Task: estimate the PBE+D3(BJ) result for a neutral native S interstitial (S(i)) in ordered GaSe0.625S0.375 (Cm) (32-site supercell, all Δμ = 0 relative to the elemental phases).
Answer: defect formation enthalpy ΔH_f 0.26 eV

Q: What does PET-OMat-S (machine-learned potential) give for the (110) surface of 3C-SiC (F-43m) (10.8 Å film, hydrogen-capped)?
A: The E_surf with the bulk solid and H2 molecules as reference states is -0.188 J/m².

Task: estimate the PBEsol result for Mo1 Si6 Ta2 (C222).
Answer: minimum optical phonon frequency ω_min at the Γ point (imaginary modes negative) 127.8 1/cm

Q: What does PBE give for the (1 1 0) surface plane of chalcopyrite CuGaSe2 (I-42d) (film thickness 6.0 Å)?
A: The electron affinity (EA) is 4.55 eV.
When CuGaSe2 (I-42d) is measured, the electron affinity is 4 eV.

Q: What does MACE-MPA-0 (machine-learned potential) give for HfTaZr6Si8 (Pm)?
A: The formation energy is -0.87 eV per atom.

Task: estimate the PBEsol result for B1 La1 Ni1 P1 (P4/nmm) (remark: without LO-TO splitting).
Answer: top zone-centre optical mode 647 1/cm

Task: estimate the r²SCAN+D3(BJ)-ATM result for Cl2 Sr1 (Pnnm).
Answer: average volume per atom 32.1 Å³/atom
When Cl2 Sr1 (Fm-3m) is measured, the volume is 28.30 Å³/atom (diffraction).

Task: estimate the PBEsol result for Hg1 S1 (P63mc) (remark: doubtful).
Answer: formation energy -0.17 eV per atom
Experiment gives Hg1 S1 (phase not stated) a formation enthalpy of -58.16 kJ/mol (298 K).

Q: What does PET-OMat-S (machine-learned potential) give for the (1 0 0) surface plane of Ni1 Si2 Ti1 (Pmn21) (film thickness 5.7 Å)?
A: The γ_surf is 1.40 J/m².

Q: What does PBE+D3 give for rock-salt BaTe (Fm-3m)?
A: The average volume per atom is 43.0 Å³/atom.
Measurements on it find a volume of 42.62 Å³/atom (diffraction).

Q: What does PBE give for neutral antisite Ge on the Si sublattice (Ge(Si)) (4-fold site) in C1 Ge1 Si2 (P63mc) (32-site supercell, all Δμ = 0 relative to the elemental phases)?
A: The defect formation enthalpy ΔH_f is 0.57 eV.

Q: What does PBEsol give for a neutral Cl vacancy in a sheet of LuInAsCl (36-atom cell)?
A: The total magnetization of the cell is 1 μB and the largest on-site spin moment is 0.044 μB.

Q: What does PBEsol give for As1 O12 Pb2 Sb3 (P312) (remark: doubtful: the cell and its end members may not have kept one structure)?
A: The mixing energy relative to PbAs2O6 and PbSb2O6 in the P-31m structure is 13.85 meV atom⁻¹.

Task: estimate the PBE result for Si3GeSn2 (P3m1).
Answer: K_0 59 GPa

Q: What does LDA give for S1 Sb2 Se1 Te1 (R3m)?
A: The hole conductivity effective mass (directional harmonic mean) is 0.297 mₑ.

Q: What does PBEsol give for chalcopyrite CdSnP2 (I-42d)?
A: The average volume per atom is 25.1 Å³/atom.